LaWN2 [P4/mmm] | hybrid DFT (HSE06) | volume: 14.2 A^3/atom
LaFeGe3 [I4mm] | HSE12s | calculated band gap: 0.00 eV
CoNiFeCu [Pmm2], 1 + 1 superlattice | DFT-PBEsol | average distance d_avg from Fe to the 12 nearest atoms: 2.481 Å
WBC [P2/m], 1 + 1 superlattice | r2SCAN+SOC | DOS within ~0.4 eV of E_F: 0.291 states/eV per atom
beta-cristobalite SiO2 [I-42d] | DFT (r2SCAN) | effective mass of electrons: 0.55 m_e [lab value: SiO2 (amorphous): electron mass 0.5 m_e (film, tunnelling effective mass, thermally grown thin oxide, Fowler-Nordheim tunnelling)]
AgO [C2/m] | r2SCAN+D3(BJ) | volume: 13.0 A^3/atom [lab value: AgO (C2/c): volume 13.31 Å³/atom (diffraction)]
WPd4 [I4/m] | hybrid DFT (HSE06) | DOS within ~0.4 eV of E_F: 0.500 states/eV per atom
B4SbAsP2 [Pm], 2 + 2 superlattice | hybrid DFT (HSE06) | effective mass of electrons: 0.30 m_e
SrCaPd4Al2 [Pmm2], 1 + 1 superlattice | MACE-MPA-0 (machine-learned potential) | Debye temperature from elastic constants: 226.0 K
Ca2Co2SnSi [P4mm], 1 + 1 superlattice | hybrid DFT (HSE06) | DOS within ~0.4 eV of E_F: 0.333 states/eV per atom
Cu4Ge2TeSSe4 [Cm], 1 + 1 superlattice | DFT-PBEsol | onset of the high-absorption region (α ≥ 10/μm): 0.888 eV | reflectivity R(λ = 589 nm): 35.55 % | refractive index at a wavelength of 589 nm: 3.232 | extinction coefficient at 589 nm: 1.466 | refractive index at a wavelength of 193 nm: 2.088 | extinction coefficient at 193 nm: 1.970
La2Rh2Pd2BiSbAs2 [P21/m], 2 + 2 superlattice | MACE-MPA-0 (machine-learned potential) | volume: 21.5 A^3/atom
FrCsPtH2 [I4mm], 3 + 3 superlattice | vdW-DF2 | volume: 29.6 A^3/atom
PdTeSe [P3m1], 3 + 3 superlattice | HSEsol | calculated band gap: 0.00 eV
ordered Cu5Al0.5In0.5 [P-62m], 1 + 1 superlattice | DFT-PBEsol | formation energy: -0.05 eV per atom
Cd4S2SeTe [I-4] | hybrid DFT (HSE06) | onset of the high-absorption region (α ≥ 10/μm): 3.365 eV | reflectivity R(λ = 589 nm): 18.39 % | refractive index at a wavelength of 589 nm: 2.475 | extinction coefficient at 589 nm: 0.236 | refractive index at a wavelength of 193 nm: 2.391 | extinction coefficient at 193 nm: 1.767
Ti2FeCoNi2GaAl [Pmm2], 1 + 1 superlattice | MS0 (remark: doubtful: it includes the strain energy of another functional's geometry) | formation energy: -0.65 eV per atom
L12 MnNi3 [Pm-3m] | OFR2 | DOS within ~0.4 eV of E_F: 0.920 states/eV per atom | degree of spin polarisation around E_F: 9.10 % | largest on-site spin moment: 3.315 Bohr magnetons [lab value: ordered moment 3.5 μB (for Mn, neutron diffraction)]
SrNi3 [R-3m] | DFT-PBEsol | volume: 17.6 A^3/atom
MoPt2 [I4/mmm] | SG4 | calculated band gap: 0.00 eV
AgCuCdSnSe4 [I-4] | DFT-PBEsol | volume: 25.6 A^3/atom
Mg3Cd3SeSTe4 [Cm], 2 + 2 superlattice | hybrid DFT (HSE06) | calculated band gap: 2.02 eV
MnAg4ZnAl2 [P4/mmm] | vdW-DF-cx | DOS within ~0.4 eV of E_F: 0.366 states/eV per atom | degree of spin polarisation around E_F: -22.61 % | largest on-site spin moment: 3.555 Bohr magnetons
Mg2Pd3Au3 [Pmm2], 1 + 1 superlattice | hybrid DFT (HSE06) | calculated band gap: 0.00 eV